Compound & Space group & System & Method & Remark & Result & observed \\
\hline
AuYGe & #186 & - & rev-vdW-DF2 & - & cell length a 4.445 Å; unit-cell parameter c 7.296 Å & a = 4.41, c = 7.309 Å (diffraction) \\
scheelite HfGeO$_4$ & - & - & rVV10 & - & incompressibility 214 GPa & bulk modulus = 242 GPa \\
Heusler LiPd2Ge & Fm-3m & - & MS2 & - & v$_L$ 4.47 km/s; shear sound velocity 1.81 km/s; Debye temp. 228 K & Debye temperature = 244 K (from the heat capacity's T³ term, on a polycrystal) \\
CeIn3 & Pm-3m & - & r²SCAN+D4 & - & cell volume per atom 26 Å³ per atom & volume = 25.80 Å³/atom (diffraction) \\
KEuPSe4 & P21/m & - & HSE06+D3 & - & Eu spin magnetic moment m$_s$ 6.91 μB & - \\
Sb2O3 & Fd-3m & - & B3LYP & - & cell volume per atom 21 Å³ per atom & volume = 17.34 Å³/atom (diffraction) \\
Mn$_2$Al$_3$Si$_3$O$_{14}$H$_3$ & #11 & - & PBEsol & - & incompressibility 139 GPa & - \\
InTe & #225 & - & BLYP & - & cell volume per atom 34 Å³ per atom & volume = 29.22 Å³/atom (diffraction) \\
ceria (CeO2) & Fm-3m & - & r2SCAN & - & transverse optical phonon frequency at the Γ point 267 cm^-1 & zone-centre TO phonon = 283 cm⁻¹ (fluorite, ceramic, F1u mode, IR reflectivity fit) \\
V$_6$BaO$_{11}$ & #194 & - & HSE06+D3 & - & magnetic moment 0.6 μB per atom & - \\
In$_3$CuK$_2$Se$_6$ & #15 & - & RPBE & it relaxed far from the starting structure & ΔH$_f$ -0.7 eV/atom & - \\
smithsonite (ZnCO$_3$) & #167 & - & LAK & - & elastic stiffness coefficient c$_{33}$ 173 GPa; elastic stiffness coefficient c$_{44}$ 45.6 GPa; elastic stiffness coefficient c$_{66}$ 72.2 GPa & - \\
FeCuSe$_2$ & #111 & on the r2SCAN structure & CAM-B3LYP & - & computed minimum vertical gap between the valence and conduction bands 4.13 eV & - \\
In$_2$La$_2$BaSe$_7$ & #55 & - & revPBE & - & cell length a 12.424 Å; b lattice parameter 13.234 Å; unit-cell parameter c 4.268 Å & - \\
InGdBa$_2$Se$_5$ & #36 & - & PBEsol & in its own antiferromagnetic order & magnetic moment 0.0 μB per atom & - \\
NiTa2O6 & P42/mnm & - & revPBE+D3 & D3 may have made this false & ΔH$_f$ -2.3 eV/atom & - \\